DFT results

Q: What does DFT-PBEsol give for a neutral Ag-on-In antisite in Ag3In in P-3m1 (36-atom cell) (remark: doubtful)?
A: The mean density of states in a window of roughly ±0.4 eV centred on EF is 0.301 states/eV per atom.

Task: estimate the DFT-PBE result for the rhombohedral C₂Hf₅N₃ (100) surface in R-3m (slab thickness = 8.3 Å).
Answer: WF 4.8 eV

As measured, Al2O3 (phase not stated) has an electron affinity of 1.35 eV.
Task: estimate the DFT-r2SCAN result for the theta-alumina (100) surface (slab thickness = 11.6 Å).
Answer: electron affinity 1.9 eV

Task: estimate the PBE+D3(BJ) result for a sheet of Janus PtSSe in P3m1 (2 layers).
Answer: average nearest-neighbour interatomic distance 2.445 Å, vertical height h between the lowest and highest atoms 7.410 Å and avg. interlayer spacing 4.864 Å

When NbN (phase not stated) is measured, the work function is 3.92 eV.
Q: What does DFT-PBEsol give for the WC-type niobium nitride (11-20) surface in P-6m2 (slab thickness = 8.8 Å)?
A: The WF is 4.2 eV.

Q: What does DFT-PBE give for a Cl atom occupying an O lattice site (ClO) (3-fold site) in rhombohedral MgO₆PbSn₂ in R3 (1 out of 18)?
A: The ΔE_sub is 2.8 eV.

Task: estimate the PBE+D3(BJ) result for a Si atom occupying a Ga lattice site (SiGa) (site 2 of 2) in rhombohedral AlGa₂N₃ in R3 (1 out of 16) (remark: doubtful: it includes the strain energy of another functional's geometry).
Answer: ΔE_sub 0.4 eV

Q: What does MACE-MPA-0 (machine-learned potential) give for tetragonal NiSiTi in P4/nmm?
A: The G_VRH is 73.48 GPa, the VRH-averaged elastic modulus E is 191.3 GPa, the elastic modulus C11 is 204.8 GPa, the elastic modulus C12 is 120.2 GPa, the elastic modulus C13 is 135.4 GPa and the elastic modulus C33 is 280.1 GPa.

Task: estimate the DFT-PBE result for a neutral K-site vacancy (VK) (12-fold site) in tetragonal Cl₇K₃Mn₂ in I4/mmm (vs. pure elements, 24 atoms/cell).
Answer: defect formation energy 3.3 eV

Q: What does DFT-PBE give for a Fe atom occupying a Pt lattice site (FePt) in orthorhombic NiPtSi₂ in Pmn2₁ (12.5% Fe doping)?
A: The lattice parameter a is 3.471 Å, the unit-cell parameter b is 5.370 Å, the c-axis lattice parameter is 5.854 Å, the ⟨d⟩ from the doped site to its 10 NNs is 2.510 Å and the change in cell volume per atom is -1.771 %.

Task: estimate the DFT-PBE result for rhombohedral Bi₂LuPt₂Sc in R3m.
Answer: lowest q = 0 optical phonon frequency ν_opt (minus sign if imaginary) 57.50 cm⁻¹

Task: estimate the PET-OMAD-S (machine-learned potential) result for tetragonal Ag₂I₄InTl in I422.
Answer: enthalpy of formation -0.5 eV atom⁻¹

Task: estimate the DFT-PBEsol result for neutral H at an interstitial site (Hᵢ) in trigonal niobium disilicide (NbSi₂) in P3₂12 (niobium-rich, 27 atoms/cell).
Answer: defect formation energy 0.6 eV

Q: What does DFT-PBEsol give for the MoPt2-type Ni₂V (001) surface (slab thickness = 7.5 Å)?
A: The surface energy σ is 3.0 J m⁻².

When NaBiS2 (alloy, Fm-3m) is measured, the band gap is 1.4 eV (nanostructure, optical absorption).
Q: What does PBE+D3(BJ) give for rhombohedral sodium bismuth sulfide (NaBiS₂) in R-3m?
A: The calculated smallest direct gap is 1.654 eV.

Task: estimate the DFT (LDA) result for a (0001)-cut slab of silicon nitride (Si₃N₄) (approximately 7 Å thick, with Sb on the outermost N sites).
Answer: average nearest-neighbour interatomic distance 1.786 Å, vertical height h between the lowest and highest atoms 8.542 Å and substituent–host NN distance in the slab 2.887 Å

Task: estimate the MACE-MPA-0 (machine-learned potential) result for the (100) surface of Ca4PSbO in I4mm (6.8 Å film).
Answer: surface energy σ 0.8 J m⁻²

Q: What does DFT-PBE give for the (010) surface of LiTaO3 in Cmcm (3.8 Å film) (remark: doubtful: it includes the strain energy of another functional's geometry)?
A: The surface energy σ is 3.2 J m⁻².

Q: What does DFT-PBEsol give for a (0001) film of VSi2 (about 8 Å thick, with Ta for the outermost V) (remark: doubtful)?
A: The mean density of states in a window of roughly ±0.2 eV centred on EF is 0.745 states/eV per atom.

Task: estimate the DFT-PBEsol result for VMn in Pm-3m (remark: doubtful: the average over energy may be far from the value at the Fermi level itself, and can even change the other way).
Answer: mean density of states in a window of roughly ±0.4 eV centred on EF 0.511 states/eV per atom

Task: estimate the EAM (force field) result for AuCuAl4 in I422.
Answer: elastic modulus C11 78.64 GPa, elastic modulus C12 89.18 GPa, elastic modulus C13 65.81 GPa, elastic modulus C33 98.29 GPa and elastic modulus C44 -18.09 GPa

Q: What does PBE+D3(BJ) give for a freestanding sheet of rhombohedral MoSeTe in R3m (2 monolayers)?
A: The harmonic average of the effective mass of holes over crystal directions is 1.312 m_0.

Task: estimate the DFT-PBEsol result for a neutral In interstitial (Inᵢ) in trigonal AlAs₃InSc in P3m1 (supercell of 24 atoms).
Answer: mean density of states in a window of roughly ±0.4 eV centred on EF 0.312 states/eV per atom

Task: estimate the DFT-r2SCAN result for the monoclinic Ge₂Si₃ (001) surface in C2/m (H-terminated 10.6 Å slab).
Answer: electron affinity 3.6 eV

Q: What does DFT-PBEsol give for the fcc cobalt (111) surface (slab thickness = 10.0 Å)?
A: The net magnetization is 1.7 Bohr magnetons per atom.

Task: estimate the DFT-PBEsol result for monoclinic AsGaTa in C2.
Answer: mean density of states in a window of roughly ±0.2 eV centred on EF 0.429 states/eV per atom

Task: estimate the DFT-PBEsol result for a (001)-cut slab of hafnium carbide (HfC) (approximately 12 Å thick, with Nb on the outermost Hf sites).
Answer: mean density of states in a window of roughly ±0.2 eV centred on EF 0.171 states/eV per atom

Q: What does GFN1-xTB (tight binding) give for monoclinic Al₄AsP₂Sb in Pm?
A: The mean atomic volume is 22 Å^3/atom.

Task: estimate the DFT (LDA) result for the rhombohedral AlGaO₃ (0001) surface in R-3 (slab thickness = 13.3 Å).
Answer: VBM depth below vacuum 7.0 eV

Task: estimate the WC result for a neutral Zn-on-Mg antisite in MgZn2O3 in Imm2 (under +1% of biaxial strain in the (100) plane ({110} on the underlying cubic axes), 30-atom cell, from the pure elements) (remark: doubtful: it includes the strain energy of another functional's geometry).
Answer: defect formation energy 2.4 eV

Task: estimate the DFT-PBE result for monoclinic Al₁₃Os₄ in C2/m.
Answer: lattice parameter a 17.72 Å, unit-cell parameter b 4.241 Å, c-axis lattice parameter 7.814 Å and conventional unit-cell parameter β 115.8 °

Q: What does PET-OMat-S (machine-learned potential) give for orthorhombic CaPdZn₄ in Cmmm?
A: The bulk modulus B0 is 72 GPa.